When C6H10S2 (space group P2_1/c, No. 14) (under biaxial strain of -1.5% in the (001) plane) is calculated with rVV10, the hole effective mass m_h* harmonically averaged over directions is 1.200 m_0, the ΔE vs. the undeformed cell is 0.331 meV/atom and the average of the two in-plane principal stresses (tension taken as positive) is -0.313 GPa.
We ran PBEsol on the gold copper selenide AuCuSe (space group Cmcm, No. 63) and found that its frequency of the lowest Γ-point optical mode (negative values denote imaginary frequencies) is 42.09 1/cm.
When intermetallic LaIr2Zn2 (space group I4/mmm, No. 139) is calculated with r²SCAN+SOC, the density of electronic states g(E) within roughly 0.2 eV on either side of the Fermi level is 0.449 states/eV per atom.
When intermetallic Ni3Fe (space group Pmmn, No. 59) (under biaxial strain of -3% in the (001) plane) is calculated with GAM, the density of electronic states g(E) within roughly 0.2 eV on either side of the Fermi level is 0.788 states/eV per atom, the spin polarization P close to the Fermi level is -62.73 % and the maximum atom-resolved spin moment is 2.913 μ_B. As measured, unstrained Ni3Fe (Pm-3m) has an ordered moment of 2.97 μB (for Fe, neutron diffraction).
When the lead chromium fluoride PbCrF6 (space group Fm-3m, No. 225) is calculated with MACE-MPA-0 (machine-learned potential) (remark: without LO-TO splitting), the highest phonon wavenumber at q = 0 (without LO–TO splitting) is 460 1/cm.
When SrPdS2O (space group Cmcm, No. 63) is calculated with HISS+SOC (remark: doubtful: it relaxed to a cell whose proportions differ from the given one's by over 8%), the average volume per atom is 19.1 Å^3/atom.
When intermetallic Ca2Pd2Sn3Pb (space group Cm, No. 8) is calculated with PBEsol, the average volume per atom is 23.1 Å^3/atom.
When InSbSSe2 (space group P3m1, No. 156) is calculated with rev-vdW-DF2, the bulk elastic modulus is 36 GPa.
We ran r2SCAN on InGa5Al2As8 (space group C2) (at 4.5 GPa) and found that its theoretical band gap E_g is 1.41 eV.
We ran PBEsol+DMFT on intermetallic V2FeNi3 (space group P4/mmm, No. 123) and found that its largest persistent d-electron local moment in the paramagnet is 2.146 μ_B and its maximum instantaneous local moment of a d shell is 2.551 μ_B.
When PtRhNiAl3 (space group Cmmm) is calculated with HSE06 (remark: doubtful: it includes the strain energy of another functional's geometry), the E − E(I4/mmm ordering) is 5.983 meV/atom.
When intermetallic ScPt6Cd (space group P4/mmm, No. 123) is calculated with HSE06, the heat of formation is -0.76 eV/atom.